At the LDA level, the (100) AsTeU surface (space group P4/nmm) (film 10.2 angstroms in thickness) shows a DOS within ~0.2 eV of E_F of 2.612 states/eV per atom, a near-E_F spin polarization of 92.26 % and a largest local spin magnetic moment μ_spin of 1.724 μB.
At the TM level, AlCa2Zn3 (space group P6_3/mmc) (remark: doubtful: it includes the strain energy of another functional's geometry) shows an E_form of -0.26 eV/atom.
At the WC level, Zr3Rh2AuAl3 (space group P-62m) (remark: doubtful: it includes the strain energy of another functional's geometry) shows an E_form of -0.79 eV/atom.
According to PBEsol, a neutral Pt vacancy in SrPtIn4 (space group P21/m) (24-atom cell) has a DOS within ~0.4 eV of E_F of 0.412 states/eV per atom.
According to rVV10, the point defect Ru_Zn (site 2 of 4) in 8H-zinc monosulfide (site fraction 1/24) has a net μ_spin per cell of 2 μB and a largest local spin magnetic moment μ_spin of 1.355 μB.
At the MACE-MPA-0 (machine-learned potential) level, the (100) In4Ir3Rh surface (space group I4/mmm) (film 6.9 angstroms in thickness) shows a γ_surf of 1.15 J m-2.
According to r2SCAN+SOC, Mo4PtTa5 (space group P4/mmm) has a DOS within ~0.2 eV of E_F of 0.647 states/eV per atom.
At the PBEsol level, Al2NiPt2Ru3 (space group P4/mmm) shows an atomic volume of 13.3 Å^3/atom.
At the OFR2 level, UOS (uranium(IV) oxysulfide) (space group P4/nmm) shows a largest local spin magnetic moment μ_spin of 1.899 μB. In experiments on it, the ordered moment is 1.9 μB (for U, 4.2 K, neutron diffraction at liquid-helium temperature).
According to HSE06, the point defect Vac_H (q = 0) in H2SSeY2 (space group P-3m1) (54-atom cell, μ_i = μ_i(pure element)) has a formation enthalpy of 1.05 eV.
At the AM05 level, ScGe (scandium monogermanide) (space group I4_1/amd) (remark: doubtful: it includes the strain energy of another functional's geometry) shows an E_form of -0.88 eV/atom.
At the MACE-MPA-0 (machine-learned potential) level, the (110) Ga2HfZr surface (space group I4_1md) (film 5.4 angstroms in thickness) shows a γ_surf of 1.47 J m-2.
According to PET-MAD-S 1.6 (machine-learned potential), Ge4Sn3Si3C6 (space group Cm) has a speed of sound (shear waves, polycrystal) of 3.781 km/s and a Debye temperature derived from elastic moduli of 504.9 K.
At the HSEsol level, the (010) As5BGa2In2 surface (space group Cm) (film 5.9 angstroms in thickness) shows a CBM depth below vacuum of 4.67 eV.
According to r2SCAN, the (101) face of U3Si (triuranium silicide) (space group I4/mcm) (film 7.3 angstroms in thickness) has an average nearest-neighbor distance of 2.690 Å, a film thickness t from the outermost nuclear positions of 4.985 Å and a minimum interatomic distance of 2.573 Å.
According to v2-sregTM, a slab cut parallel to the (010) plane of CaO3 (approx. thickness 9 Å, Se instead of the outermost O) has a CBM depth below vacuum of 4.12 eV.